Crystal; Space group; System; Functional; Remark; Result; measured
monoclinic ordered Ag₂Si₀.₅Ge₀.₅S₃; Cm; under 8 GPa; r2SCAN; -; "a 7.102 angstrom; unit cell dimension b 10.77 angstrom; cell length c 5.939 angstrom; D_calc 5.301 g/cm^3; avg. NN distance r_NN 2.210 angstrom; shortest Ag–X distance (X in the first shell) 2.396 angstrom"; -
trigonal Nb2 S2 Se4 V1; P3m1; -; rev-vdW-DF2; -; "a 3.361 angstrom; cell length c 19.12 angstrom; D_calc 5.473 g/cm^3; avg. NN distance r_NN 2.529 angstrom"; -
beta-CuGaO₂; -; -; r2SCAN; -; "a 5.351 angstrom; unit cell dimension b 6.493 angstrom; cell length c 5.443 angstrom; D_calc 5.805 g/cm^3; avg. NN distance r_NN 1.884 angstrom; shortest O–X distance (X in the first shell) 1.852 angstrom"; "a = 5.46, b = 6.61, c = 5.274 Å (293 K, diffraction, on the paper's own axes); CuGaO2 (R-3m): density 6.034 g/cm³ (X-ray)"
triclinic S4 Sn1 Te1; P-1; biaxial ε_∥ = +0.5%, (100) plane; r2SCAN+D3(BJ); -; "a 8.214 angstrom; unit cell dimension b 8.305 angstrom; cell length c 9.825 angstrom; D_calc 4.296 g/cm^3; avg. NN distance r_NN 2.559 angstrom; shortest Te–X distance (X in the first shell) 2.557 angstrom"; -
orthorhombic Ge1 Sc1 Te4; Cmc2₁; under 1.5 GPa; r2SCAN+rVV10; -; "a 3.912 angstrom; unit cell dimension b 15.63 angstrom; cell length c 11.13 angstrom; D_calc 6.128 g/cm^3; avg. NN distance r_NN 2.732 angstrom"; -
cubic O6 Pb1 Sn1 Ti2; Fm-3m; under 4 GPa; HSE06; -; "a 7.777 angstrom; D_calc 7.309 g/cm^3; avg. NN distance r_NN 2.105 angstrom; shortest O–X distance (X in the first shell) 1.944 angstrom; longest center-to-vertex distance in the O coordination polyhedron 1.944 angstrom; volume strain ε_V -1.935 %"; -
orthorhombic Ge1 Nb1; Immm; uniaxial strain ∥ [100]: -1.5%; r2SCAN; -; "a 3.377 angstrom; unit cell dimension b 5.212 angstrom; cell length c 7.948 angstrom; D_calc 7.861 g/cm^3; avg. NN distance r_NN 2.578 angstrom; shortest Ge–X distance (X in the first shell) 2.479 angstrom"; -
hexagonal Al1 C2 Cr2 Ti1; P6₃/mmc; under 20 GPa; PBEsol; -; "a 2.796 angstrom; cell length c 17.23 angstrom; D_calc 5.777 g/cm^3; avg. NN distance r_NN 2.047 angstrom; shortest Al–X distance (X in the first shell) 2.551 angstrom; longest center-to-vertex distance in the Al coordination polyhedron 2.796 angstrom"; "Al1 C2 Cr2 Ti1 (P63/mmc) at ambient pressure: density 5.04 g/cm³ (ceramic); Al1 C2 Cr2 Ti1 (P63/mmc) at ambient pressure: a = 2.926, c = 17.867 Å (295 K, powder X-ray diffraction)"
rhombohedral Cs1 Cu1 F6; R-3; -; HSE06; doubtful: two programs disagree under PBEsol; a 7.895 angstrom; -
monoclinic Al1 Cl6 Y1; C2; -; HSE06+D3; -; "a 6.444 angstrom; unit cell dimension b 11.16 angstrom; cell length c 6.413 angstrom; D_calc 2.514 g/cm^3; avg. NN distance r_NN 2.369 angstrom; β angle of the conventional unit cell 109.8 degrees"; -
tetragonal Ba1 Ca1 Cu1 Ge3 Zn4; P-4m2; biaxial ε_∥ = +3%, (001) plane; r2SCAN; -; "a 4.404 angstrom; cell length c 20.95 angstrom; D_calc 5.889 g/cm^3; avg. NN distance r_NN 2.701 angstrom; shortest Zn–X distance (X in the first shell) 2.441 angstrom; longest center-to-vertex distance in the Zn coordination polyhedron 2.655 angstrom"; -
tetragonal Al5 Ru1 Sc1; P4/mmm; -; r2SCAN; -; "a 4.204 angstrom; cell length c 6.710 angstrom; D_calc 3.933 g/cm^3; avg. NN distance r_NN 2.613 angstrom"; -